First-principles data

In3AlGa2P3As3 (P31c) was studied in GGA-PBE, where its bulk modulus equals 56 GPa. ZnCdTe$_2$ (P3m1) was studied in Stillinger-Weber (force field), where its bulk modulus equals 48 GPa. ordered In0.5Ga0.25Al0.25Sb (R3m) was studied in GGA-PBEsol, where its bulk modulus equals 47 GPa. Within PET-MAD-S 1.6 (machine-learned potential), LaZr3Si4 (Pm) is found to have a bulk modulus of 108 GPa. MnPbSr$_2$O$_6$ (P$\bar{3}$m1) was studied in GGA-PBEsol (remark: not the ground state), where its bulk modulus equals 63 GPa. Al$_2$AsSb (P$\bar{4}$m2) was studied in MACE-MPA-0 (machine-learned potential), where its bulk modulus equals 60 GPa. PbCo$_3$C (Pm$\bar{3}$m) was studied in SevenNet-0 (machine-learned potential), where its bulk modulus equals 154 GPa. Within GGA-PBEsol, InNO$_3$ (R3m) (lattice parameters set to AgNO$_3$ values) is found to have a bulk modulus of 34 GPa. Within GGA-PBE, TiMo2N3 (P-3m1) is found to have a bulk modulus of 322 GPa. FeCoPt2 (Fm-3m) was studied in EAM (force field) (remark: not the ground state), where its bulk modulus equals 240 GPa. rock-salt stannous telluride (Fm$\bar{3}$m) was studied in PET-OMat-S (machine-learned potential), where its bulk modulus equals 41 GPa. As measured, SnTe (Fm-3m) has a bulk modulus of 37.8 GPa (isotropic average of measured elastic constants). H12CuSiN2O6 (P-1) was studied in SevenNet-0+D3(BJ) (machine-learned potential), where its bulk modulus equals 48 GPa.